First-principles data

In the lab, Sn2OF2 (C2/m) shows a = 9.296, b = 8.076, c = 5.074 Å (diffraction structure determination, on the paper's own axes) and a density of 5.11 g/cm³ (single crystal, measured density). Within r2SCAN+rVV10, Sn₂OF₂ (space group C2/m, No. 12) is found to have an a of 9.181 angstrom, a b of 7.816 angstrom, a c-axis length of 5.031 angstrom, a crystal density of 5.409 g/cm3, a mean nearest-neighbour (NN) spacing of 2.109 angstrom and an angle β between the conventional lattice vectors a and c of 97.63 degrees. In experiments on unstrained AlN (hexagonal, P63mc), the band gap is 6.0 eV. Within GW (G₀W₀@PBE), 2H-AlN (ε_biax = +1.6% in the (101̄0) plane, all other strains zero) is found to have a calculated band gap Eg of 5.81 eV. Within PBEsol, Sr2ZrRuO6 (space group P4/mmm) (-1.5% uniaxial strain along [001], other dimensions held) (remark: doubtful) is found to have a density of states N(E) averaged over approximately EF ± 0.2 eV of 0.410 states/eV per atom, a largest atomic spin magnetic moment of 0.218 Bohr magnetons and an E_strain of 3.388 meV atom⁻¹. Al4PAs3 (space group P-43m) was studied in PBEsol, where its lowest optical-branch frequency at the BZ center (negative for an imaginary mode) equals 94.30 cm⁻¹ and its Δn (ne − no) equals 0.000. Within PBEsol, CaSrHf2O6 (space group P4/mmm) is found to have an average electron effective mass of 0.47 m0. Sn2GePb (space group P3m1) was studied in PBE, where its density of states N(E) averaged over approximately EF ± 0.2 eV equals 0.201 states/eV per atom and its mean Fermi velocity ⟨vF⟩ equals 4.061 10⁵ m/s. Within r2SCAN, L12 Pt₃In is found to have a bulk modulus B of 220 GPa. Within EAM (force field), AgCu₂Al (space group F4̄3m, No. 216) is found to have a lowest optical-branch frequency at the BZ center (negative for an imaginary mode) of 135.1 cm⁻¹. AuCuF₂ (space group R3m, No. 160) (under an applied pressure of 1.5 GPa) was studied in PBE (remark: doubtful), where its density of states N(E) averaged over approximately EF ± 0.2 eV equals 0.743 states/eV per atom and its spin polarisation in the vicinity of the Fermi level equals -58.41 %. Within MACE-MPA-0 (machine-learned potential), Pt₄Co₂Ge₃ (space group Amm2, No. 38) ((001)-plane biaxial strain: +0.5%) is found to have an E_strain of 0.417 meV atom⁻¹ and a mean in-plane stress (negative in compression) of 0.914 GPa. Experiment gives unstrained YAgTe2 (tetragonal, AgGdTe2 type, P-421m) a density of 6.45 g/cm³ (X-ray). Experiment gives unstrained YAgTe2 (P-421m) a = 7.126 Å. Within PBEsol, YAgTe₂ (space group P4̄2₁m, No. 113) ([110] axis strained uniaxially by -1%) is found to have an a of 6.881 angstrom, a c-axis length of 4.738 angstrom, a crystal density of 6.691 g/cm3, a mean nearest-neighbour (NN) spacing of 2.881 angstrom, a smallest first-neighbour distance of yttrium of 2.951 angstrom and a longest Y–X distance (X = first-shell neighbor) of 3.159 angstrom. Within rev-vdW-DF2, SnMoTe4 (space group P-6m2) is found to have a crystal density of 7.173 g/cm3, a mean nearest-neighbour (NN) spacing of 2.917 angstrom, an a of 3.609 angstrom, a c-axis length of 14.88 angstrom and a Te-site bond length averaged over the 3 nearest neighbours of 2.917 angstrom. Co5Pd3 (space group C2/m) (-4.5% uniaxial strain along [010]) was studied in PBEsol, where its a equals 8.527 angstrom, its b equals 2.487 angstrom, its c-axis length equals 9.116 angstrom, its crystal density equals 10.69 g/cm3, its mean nearest-neighbour (NN) spacing equals 2.473 angstrom and its smallest first-neighbour distance of palladium equals 2.487 angstrom. LiCuTi₄S₈ (space group F4̄3m, No. 216) ([111] axis strained uniaxially by -1%) was studied in PET-OMAD-S (machine-learned potential), where its atomic volume equals 17.4 Å³ per atom. Mg₆SiSnGe (space group Imm2, No. 44) ((010)-plane biaxial strain: +0.8%) was studied in PET-OMat-S (machine-learned potential), where its E_strain equals 0.836 meV atom⁻¹ and its mean in-plane stress (negative in compression) equals 0.726 GPa. InScAl₂O₆ (space group P2₁/c, No. 14) ((001)-plane biaxial strain: +1%) was studied in PBE, where its atomic volume equals 11.4 Å³ per atom.